rev-vdW-DF2 run on tetragonal Ag2KSbS4 (I-42m, no. 121) finished: unit cell dimension a = 6.865 Å, lattice parameter c = 8.506 Å; vs measured: a = 6.886, c = 8.438 Å (crystal structure determination)
BLYP run on ZnTa2O6 (P42/mnm) finished: unit cell dimension a = 4.838 Å, lattice parameter c = 9.336 Å